## ScGaO3 in #155
DFT (PBEsol) results
enthalpy of formation: -2.74 eV atom⁻¹

## titanium monosilicide in #225
DFT (PBEsol) results
remark: doubtful: it includes the strain energy of another functional's geometry
enthalpy of formation: -0.48 eV atom⁻¹
experiment: TiSi (Pnma): formation enthalpy -143 kJ/mol (mass spectrometry)

## TaNbP2 in #7
rev-vdW-DF2 results
remark: doubtful: it includes the strain energy of another functional's geometry
enthalpy of formation: -0.99 eV atom⁻¹

## Ag8S3O in #216
PBE+D3(BJ) results
remark: doubtful: it includes the strain energy of another functional's geometry
enthalpy of formation: 0.04 eV atom⁻¹

## LiRuIn2 in #225
DFT (PBEsol) results
enthalpy of formation: -0.16 eV atom⁻¹

## PdSeS in #29
DFT-LDA results
remark: doubtful: it includes the strain energy of another functional's geometry
enthalpy of formation: -0.34 eV atom⁻¹

## NaAgGeS3 in #4
MACE-MPA-0 (machine-learned potential) results
enthalpy of formation: -0.53 eV atom⁻¹

## Ni4AgZn5 in P4/mmm
MACE-MPA-0 (machine-learned potential) results
enthalpy of formation: -0.20 eV atom⁻¹

## Hf2TiCN2 in #139
r2SCAN+SOC results
remark: doubtful: it includes the strain energy of another functional's geometry
enthalpy of formation: -1.67 eV atom⁻¹

## Be2MgZn2O5 in #8
MACE-MPA-0+D3(BJ) (machine-learned potential) results
enthalpy of formation: -2.27 eV atom⁻¹

## TaPO5 in C2/c
MACE-MPA-0 (machine-learned potential) results
enthalpy of formation: -2.76 eV atom⁻¹

## Si4GeC3 in #215
PBE+D2 results
enthalpy of formation: 0.17 eV atom⁻¹